Computed values

We ran PBEsol+DMFT on the (100) face of yttrium iron fluoride (YFeF$_6$) (C2/m, No. 12) (t$_{film}$ = 5.2 Å) and found that its theoretical energy band gap is 5.48 eV.
When the (0001) face of barium molybdenum telluride (BaMo$_3$Te$_3$) (P6$_3$/m, No. 176) (t$_{film}$ = 4.6 Å) is calculated with HSE06, the theoretical energy band gap is 1.61 eV.
We ran HSE06 on a (10-10) film of Cs2CaCdI6 (about 7 Å thick) and found that its theoretical energy band gap is 3.71 eV.
We ran r2SCAN on the (11$\bar{2}$0) face of La-Sc compound La$_2$Sc$_3$ (R$\bar{3}$m, No. 166) (t$_{film}$ = 6.8 Å) and found that its theoretical energy band gap is 0.00 eV.
We ran PBEsol on the Ti-Ta-Mo compound TiTa$_2$Mo$_5$ (I4/mmm, No. 139) and found that its theoretical energy band gap is 0.00 eV.
We ran HSE06 on the (001) face of Zr-Al compound Zr$_4$Al (I4/m, No. 87) (t$_{film}$ = 4.2 Å) and found that its theoretical energy band gap is 0.00 eV.
When the (110) face of Mg-Cu-In compound MgCu$_2$In (Fm$\bar{3}$m, No. 225) (t$_{film}$ = 4.4 Å) is calculated with PBEsol, the theoretical energy band gap is 0.00 eV.
We ran HSE06 on the (100) face of Nb-Au compound Nb$_2$Au (P4/nmm, No. 129) (t$_{film}$ = 5.0 Å) and found that its theoretical energy band gap is 0.00 eV.
When a (11-20) film of RbBS2 (about 8 Å thick, with K for the outermost Rb) is calculated with HSE06, the theoretical energy band gap is 3.87 eV.
We ran HSE06 on the (11$\bar{2}$0) face of hafnium zirconium niobium nitride (HfZr$_2$NbN$_4$) (R$\bar{3}$m, No. 166) (t$_{film}$ = 4.8 Å) and found that its theoretical energy band gap is 0.00 eV.
We ran PBEsol on the (101) face of Rb$_2$TiCl$_4$Br$_2$ (I4/mmm, No. 139) (t$_{film}$ = 11.7 Å) and found that its theoretical energy band gap is 1.84 eV.
We ran TASK on the (110) face of ordered AgCl$_{0.5}$Br$_{0.5}$ (I$\bar{4}$2d, No. 122) (t$_{film}$ = 10.6 Å) and found that its theoretical energy band gap is 2.72 eV.
When CsSrCl3 (P4/mbm) is calculated with HSE12s, the theoretical energy band gap is 6.59 eV.
When the (100) surface of Pb2SeTe (I41/amd) (9.4 Å film) is calculated with PBEsol, the theoretical energy band gap is 0.53 eV. Experimentally, bulk PbSe0.5Te0.5 (alloy, Fm-3m) has a band gap of 0.3 eV (300 K, optical gap).
When a (110) slab of Zr-Pd-In compound ZrPd$_2$In (around 9 angstroms thick, outermost indium swapped out for tin) is calculated with HSE06, the theoretical energy band gap is 0.00 eV.
When the (11$\bar{2}$0) face of chromium nitride (Cr$_3$N) (P6$_3$22, No. 182) (t$_{film}$ = 11.5 Å) is calculated with r2SCAN+rVV10, the theoretical energy band gap is 0.00 eV.
When CsMnBr3 (P63/mmc) is calculated with HISS (remark: not the ground state), the theoretical energy band gap is 4.76 eV.
We ran HISS on the (110) surface of Ge3Si (I-42d) (7.9 Å film, hydrogen-capped) and found that its theoretical energy band gap is 2.10 eV.
We ran HSE06 on the (110) face of V-Mo compound VMo$_2$ (Cmcm, No. 63) (t$_{film}$ = 12.0 Å) and found that its theoretical energy band gap is 0.00 eV.
When Ba2Au4SiGeS4Se4 (P2) is calculated with HSE06, the theoretical energy band gap is 1.73 eV.
We ran HSE03 on barium silver copper arsenide (BaAgCuAs$_2$) (P4/nmm, No. 129) and found that its theoretical energy band gap is 0.00 eV.
When the (110) face of Mg-Hf-Ag compound Mg$_5$HfAg$_4$ (P4/mmm, No. 123) (t$_{film}$ = 6.7 Å) is calculated with HSE06, the theoretical energy band gap is 0.00 eV.
We ran HSE06 on RbLi2AcBi2 (P-3m1, #164) and found that its theoretical energy band gap is 1.18 eV.
When CdInSbSe (R3m, No. 160) is calculated with HSE06, the theoretical energy band gap is 0.40 eV.
When Be$_2$SnPbPAs$_3$ (P1, No. 1) is calculated with N12-SX, the theoretical energy band gap is 0.62 eV.
We ran HSE06 on the (010) face of honeycomb lithium iridate (t$_{film}$ = 8.4 Å) and found that its theoretical energy band gap is 1.24 eV. In the lab, bulk Li2IrO3 (C2/m) shows a band gap of 0.34 eV (optical conductivity onset).
When Au$_2$HgGeS$_4$ (Pmn2$_1$, No. 31) is calculated with CAM-B3LYP, the theoretical energy band gap is 4.32 eV.
We ran HISS on dicobalt boride (I4/mmm, No. 139) and found that its theoretical energy band gap is 0.00 eV. In experiments on Co2B (I4/mcm), the band gap is 0 eV (a metal, no gap).
When calcium magnesium arsenide (CaMg$_5$As$_4$) (P$\bar{3}$m1, No. 164) is calculated with HSE06, the theoretical energy band gap is 1.64 eV.
When the (11$\bar{2}$0) face of strontium lanthanum phosphide (SrLa$_2$P) (R3m, No. 160) (t$_{film}$ = 4.1 Å) is calculated with HISS, the theoretical energy band gap is 0.00 eV.
When the (0001) face of alpha-quartz silica (P3$_2$21, No. 154) (t$_{film}$ = 9.1 Å) is calculated with HSE06@PBE, the theoretical energy band gap is 5.73 eV. Experimentally, bulk SiO2 (quartz, P3121) has a band gap of 9.0 eV (approximate).
When Rh2Ni3 (Immm) is calculated with WC, the theoretical energy band gap is 0.00 eV.